First-principles data

At the PBE level, Hf2Ti3N5 in R-3m (-0.5% uniaxial strain along [0001]) shows a cell volume per atom of 10.4 Å^3/atom. According to LDA, Zr3Si5C8 in P-4 (+0.5% biaxial strain in the (100) plane) has a cell volume per atom of 12.1 Å^3/atom. At the PBEsol level, ThSb2 in P4/nmm shows a density of states within about 0.2 eV of the Fermi energy of 0.407 states/eV per atom. According to LDA, a nanosheet of Ga3P2N has an E_vac − E_CBM of 3.93 eV. At the HSE06+D3(BJ) level, a sheet of LiCuBr2 (+1% uniaxial strain in its plane, at right angles to a shortest lattice vector, other dimensions held) shows a computed minimum direct band gap of 4.044 eV. At the GW (G₀W₀@PBE) level, TlKCl2 in P-3m1 shows a computed band gap of 5.56 eV. According to PBEsol, In7AlAs6Sb2 in Pm has a cell volume per atom of 29.1 Å^3/atom. According to PET-MAD-S 1.6 (machine-learned potential), ordered Si0.5Sn0.5 in Pm-3m has a cell volume per atom of 20.8 Å^3/atom. According to PBEsol, Co7Ti4Ge6 in Im-3m has an a-axis lattice constant of 7.558 Å, a density ρ of 8.000 g/cm^3, a ⟨d_NN⟩ of 2.434 Å, a shortest Ti–neighbor distance in the first coordination shell of 2.672 Å and a distance from Ti to its farthest first-shell neighbor of 2.714 Å. At the PET-OMat-S (machine-learned potential) level, ζ′-SnAu5 (+1.5% equibiaxial strain in (0001)) shows a cell volume per atom of 19.1 Å^3/atom. Measurements on unstrained SnAu5 (R32) find a volume of 17.88 Å³/atom (diffraction). According to r2SCAN, a nanosheet of WTe2 has an E_vac − E_CBM of 3.66 eV. At the PBEsol level, ordered Sn0.5Ge0.25Si0.25O2 in Cmmm (+0.75% axial strain in the [010] direction) shows an a-axis lattice constant of 6.367 Å, a unit cell dimension b of 6.540 Å, a c of 6.009 Å, a density ρ of 6.187 g/cm^3, a ⟨d_NN⟩ of 1.866 Å and a shortest Sn–neighbor distance in the first coordination shell of 2.023 Å.